Simulation summary

InO$_{4}$ScZn (R3m), +3% biaxial (0001) strain at constant perpendicular cell length by r2SCANh => calculated band-gap energy 2.91 eV
rock-salt NSc (Fm-3m), -2.4% strain along [110], no Poisson relaxation by PBE => calculated band-gap energy 0.00 eV; vs measured: unstrained NSc (rock salt, Fm-3m): band gap 1.2 eV (ARPES)
cubic perovskite O$_{3}$PbTi, relaxed from Pm-3m by SCAN => calculated band-gap energy 1.98 eV
stishovite (O$_{2}$Si), uniaxial [100] strain of -3% by GW (G₀W₀@PBE) => calculated band-gap energy 8.13 eV; vs measured: unstrained O2Si (P42/mnm): optical gap 8.75 eV (single crystal, 290 K, optical absorption threshold)
HfO$_{4}$Zr (I-4m2), at the lattice parameters of HfTiO$_{4}$ by PBE => calculated band-gap energy 4.19 eV
C$_{2}$CrTi (Fd-3m) by r2SCAN => calculated band-gap energy 0.00 eV
B2SbP (P-4m2) by GW (G₀W₀@PBE) => calculated band-gap energy 1.13 eV
CdPb5O6, sheet, +1% uniaxial strain in its plane, at right angles to a shortest lattice vector, other dimensions held by HSE06@PBE => calculated band-gap energy 3.25 eV
GeO$_{6}$Si$_{2}$ (C222), uniaxial [100] strain of +0.8% by HSE06@PBE => calculated band-gap energy 6.40 eV
Re3MoO12 (I4mm), at 6 GPa by PBEsol => calculated band-gap energy 0.00 eV
Cd₃SSeTe (P3m1), -2% (112̄0) biaxial strain by PBE+D3(BJ) => calculated band-gap energy 0.17 eV
Br$_{4}$GaLi (Cmmm) by PBE0 => calculated band-gap energy 2.98 eV
Se$_{2}$Ta, isolated sheet, +2.4% in-plane biaxial strain by r2SCAN => calculated band-gap energy 0.00 eV
MgO$_{8}$W$_{2}$Zn (P2) by GW (G₀W₀@PBEsol) => calculated band-gap energy 4.68 eV
Ge$_{4}$Se$_{3}$Te (R3m), at a pressure of 4 GPa by PBEsol => calculated band-gap energy 0.00 eV
Co$_{2}$NiSi$_{6}$ (I4/mmm), uniaxial [100] strain of -2% by PBE => calculated band-gap energy 0.00 eV